- Ag₂CdSnS₄ (space group I4̄2m), Bi_{S} defect, 1 in 16: hybrid DFT (HSE06) (remark: doubtful) net spin magnetisation per cell 0.000 μB, maximum site-projected spin moment 0.000 μB
- ordered Zr₁.₅Ti₁.₅TaSi₄ (space group Pm), V_{Ti}[0] defect (site 3 of 3), 32-atom cell: DFT (r2SCAN) average outward relaxation of the first-neighbor shell around the defect -0.052 Å, maximum atomic displacement in the host lattice 0.100 Å
- Co₈NiAg (space group P3m1), Pt_{Co} defect (site 5 of 8), 4.17% Pt: r2SCAN+rVV10 mean density of states in a window of roughly ±0.4 eV centred on EF 0.698 states/eV per atom, spin polarization near EF -62.66 %, net spin magnetisation per cell 44.41 μB, maximum site-projected spin moment 1.987 μB
- HfFeGe(001) slab (space group I4/mmm), 19.7 Å film: r2SCAN+rVV10 net magnetization 0.83 μB/atom
- TiTaFeCo (space group F4̄3m), Ta_{Co}[0] defect, 32-atom cell: OFR2 (remark: doubtful) net spin magnetisation per cell 11.45 μB
- In₃Al₃GaP₂As₅ (space group Cm): hybrid DFT (HSE06) Hill-averaged shear modulus GH 39.60 GPa, polycrystalline Young's modulus (Hill) 100.0 GPa, ΔE_mix vs. Cm In₃Al₄P₂As₅ and Cm In₃Ga₄P₂As₅ 1.585 meV/atom, νH 0.263, theoretical Vickers hardness (Hv, empirical model) 5.980 GPa, longitudinal sound speed in the polycrystalline material 5.211 km/s
- ordered RhIn₀.₂Al₀.₈(101) slab (space group P4/mmm), 8.7 Å film: PET-OMat-S (machine-learned potential) specific surface energy 2.13 J m-2
- ReCr2O6 (space group P42/mnm): DFT (r2SCAN) maximum site-projected spin moment 2.533 μB; vs measured: ordered moment = 1.63 μB (for Cr, 2 K, neutron powder diffraction)
- BaGaAl (space group P4/nmm), In_{Ga} defect, 1 in 8: DFT (LDA) (remark: doubtful: it includes the strain energy of another functional's geometry) substitution energy E_sub 0.24 eV
- Mg₂Ag₂In (space group P4/mbm): HISS calculated Eg 0.00 eV
- Ta₂AlC (space group Cmcm): DFT (r2SCAN) lattice parameter a 3.079 Å, b 5.325 Å, c lattice constant 13.93 Å, density ρ 11.66 g/cc, mean nearest-neighbour (NN) spacing 2.341 Å, average bond length from Ta to its 3 closest atoms 2.176 Å; vs measured: Ta2AlC (P63/mmc): density = 11.82 g/cm³
- La₃Pt₂NiSn₃(101̄0) slab (space group P6̄2m), 19.7 Å film: DFT (r2SCAN) mean density of states in a window of roughly ±0.2 eV centred on EF 0.407 states/eV per atom
- alpha-UH₂O₄, Pu_{U} defect, 1 in 8: hybrid DFT (HSE06) (remark: doubtful) calculated largest spacing between adjacent energy levels near the Fermi level 2.853 eV
- TaTe₂H (space group R3m), V_{Te}[0] defect (site 1 of 2), 28-atom cell: r2SCAN+D3(BJ) average outward relaxation of the first-neighbor shell around the defect -0.318 Å, maximum atomic displacement in the host lattice 1.557 Å
- Pt₃TeSe₃S₂ (space group Cm): vdW-DF-C09 mean density of states in a window of roughly ±0.4 eV centred on EF 0.225 states/eV per atom
- NiAu₈ (space group I4/mmm): hybrid DFT (HSE06) (remark: doubtful: it includes the strain energy of another functional's geometry) E_f 0.06 eV/atom
- WMoS4 (space group Cm), sheet, 1 layer: HSE12s calculated min. direct gap 2.085 eV; vs measured: bulk WMoS4 (alloy, P63/mmc): smallest direct gap = 1.85 eV (photoluminescence)
- Hf4TaN4 (space group I4/m), (001) surface, 6.8 Å film: hybrid DFT (HSE06) vacuum work function 3.01 eV
- SrPt₂Ge (space group P6₃/mmc): DFT (r2SCAN) E_f -0.77 eV/atom
- ordered Y₃Ta₀.₅Nb₀.₅O₇ (space group C2/m), Nbᵢ[0] defect, 44-atom cell, from the pure elements: DFT (LDA) (remark: doubtful: it includes the strain energy of another functional's geometry) formation energy E_f 2.23 eV
- Cs4MgAsP (space group R3m): DFT-PBEsol effective mass of electrons 0.25 m_0
- Cd₅ZnSeTe₅ (space group Cm): DFT-PBEsol calculated largest spacing between adjacent energy levels near the Fermi level 0.414 eV, calculated HOMO-LUMO energy gap ΔEHL 0.414 eV
- Au₆Cu₂Ga (space group C2/m), Au_{Cu}[0] defect, 36-atom cell, from the pure elements: DFT (r2SCAN) formation energy E_f 0.23 eV
- PtNiSi (space group P4/nmm), In_{Si} defect, 1 in 8: optB88-vdW (remark: doubtful: it includes the strain energy of another functional's geometry) substitution energy E_sub 1.39 eV